First-principles data

At the r²SCAN+rVV10 level, monoclinic YSe2F (space group P21/c, #14) shows a volume of 23.2 Å³/atom.

At the r2SCAN level, cubic Cd3RhO6 (space group Ia-3, #206) shows a volume of 13.0 Å³/atom.

According to r²SCAN+U, rhombohedral Fe2F7 (space group R-3, #148) has a volume of 13.2 Å³/atom.

According to HSE06, Zn2SiO4-II has a volume of 11.4 Å³/atom. In experiments on Zn2SiO4 (R-3), the volume is 12.46 Å³/atom (diffraction).

According to r2SCAN, MnIr4Ga (space group P-6m2) has a volume of 14.1 Å³/atom.

According to r2SCAN, rhombohedral LiBiO3 (space group R-3, #148) has a volume of 12.4 Å³/atom.

According to vdW-DF-cx, monoclinic GaSe (space group C2/m, #12) has a volume of 23.5 Å³/atom. When GaSe (P63/mmc) is measured, the volume is 24.13 Å³/atom (diffraction).

At the r²SCAN+rVV10 level, HgP2 (space group P-3m1) shows a volume of 22.9 Å³/atom.

At the r²SCAN+U level, orthorhombic WO2 (space group Pbcn, #60) shows a volume of 11.7 Å³/atom. When WO2 (P21/c) is measured, the volume is 11.09 Å³/atom (diffraction).

At the r2SCAN level, hexagonal Li9La2As5 (space group P63mc, #186) shows a volume of 19.5 Å³/atom.

At the PBEsol level, tetragonal Ni2Ti3N3 (space group I4/mmm, #139) shows a volume of 9.8 Å³/atom.

At the r²SCAN+rVV10 level, rhombohedral BeAlAsTe (space group R3m, #160) shows a volume of 22.6 Å³/atom.

At the r²SCAN+U level, orthorhombic BaNiTiO4 (space group Fmm2, #42) shows a volume of 12.2 Å³/atom.

According to r²SCAN+rVV10, monoclinic Cr2SnSe5 (space group C2/m, #12) has a volume of 22.0 Å³/atom.

At the r2SCAN level, trigonal MgCuZn3 (space group P3m1, #156) shows a volume of 14.6 Å³/atom.

At the r2SCAN level, tetragonal MgZn2CoTe4 (space group I-42m, #121) shows a volume of 29.4 Å³/atom.